With vdW-DF2, we obtain for LuIn$_2$GaO$_6$ [R3, #146] a calculated band gap of 1.91 eV.

With DFT (LDA), we obtain for Mg$_3$ZnS$_4$ [Pm$\bar{3}$m, #221] (on the lattice of Mg3ZnSe4) a calculated band gap of 0.00 eV.

Calculations on Sc₂Sb₂SeSTe₄ [Imm2, no. 44] (at the lattice parameters of Ga₂Sb₂SeSTe₄) with DFT-PBEsol yield a calculated band gap of 0.00 eV.

With DFT-PBEsol, we obtain for SrTiSn$_2$Si$_2$ [Amm2, #38] a calculated band gap of 0.00 eV.

With DFT-PBEsol, we obtain for Cd$_2$Zn$_3$S$_3$Te$_2$ [R3m, #160] (-0.5% biaxial strain in the (11-20) plane) a calculated band gap of 0.00 eV.

Calculations on NbNO [I4$_1$md, #109] (at 16 GPa) with PBE0@PBE yield a calculated band gap of 2.93 eV. In the lab, NbNO (P21/c) shows a band gap of 2.1 eV (film).

Calculations on Hf$_2$SSe$_2$Te [Cm, #8] with PBE+D3(BJ) yield a calculated band gap of 0.00 eV.

Calculations on TaMoS4 [P-6m2] (+1% biaxial strain in the (0001) plane) with PBE+D3(BJ) yield a calculated band gap of 0.00 eV.

Calculations on SiWO$_5$ [I4mm, #107] (on the lattice of GeWO5) with DFT-PBE yield a calculated band gap of 1.44 eV.

With vdW-DF-C09, we obtain for ZrNb7N8 [Pmmm] a calculated band gap of 0.00 eV.

Calculations on TaNbCN [P-6m2] with revTPSS yield a calculated band gap of 0.00 eV.

Calculations on YNbCoAu [Amm2, #38] (-0.75% uniaxial strain along [001]) with DFT-PBEsol yield a calculated band gap of 0.00 eV.

With PBE0@PBE, we obtain for Sn$_2$SSe [Amm2, #38] (at 1 GPa) a calculated band gap of 1.29 eV.

Calculations on AuLi$_2$AsS$_4$ [P$\bar{4}$2m, #111] with DFT-PBEsol yield a calculated band gap of 0.28 eV.

Calculations on W2MoCrC4 [Pmm2] (Pmm2 order with 67% unlike pairs) with DFT-PBEsol yield a calculated band gap of 0.00 eV.

Calculations on HfZrO4 [Cmmm] with GW (G₀W₀@PBE) yield a calculated band gap of 5.29 eV.

With DFT-PBE, we obtain for Cd$_2$SSe [P3m1, #156] (+1% uniaxial strain along [0001]) a calculated band gap of 0.63 eV.

Calculations on MgCd$_2$Te$_3$ [P3m1, #156] with r2SCAN+D4 yield a calculated band gap of 1.62 eV.

Calculations on Al3AsSb2 [Imm2] (-2% biaxial strain in the (001) plane) with DFT-PBE yield a calculated band gap of 1.02 eV.

With DFT-PBEsol, we obtain for In3AlP2As2 [Cm] (-1% biaxial strain in the (001) plane) a calculated band gap of 0.58 eV.

With DFT-PBEsol, we obtain for ZrSn$_3$S$_8$ [R$\bar{3}$m, #166] (+1.2% uniaxial strain along [0001]) a calculated band gap of 0.52 eV.

With HSE06@PBE, we obtain for Pb$_2$AlNbO$_6$ [Pmm2, #25] (+1.5% biaxial strain in the (001) plane, other dimensions held) a calculated band gap of 2.74 eV.

Calculations on InRuF4 [P-43m] with DFT-r2SCAN yield a calculated band gap of 0.00 eV.

With DFT-PBE, we obtain for Hf3SiO8 [P2/m] (at 4 GPa) a calculated band gap of 3.04 eV.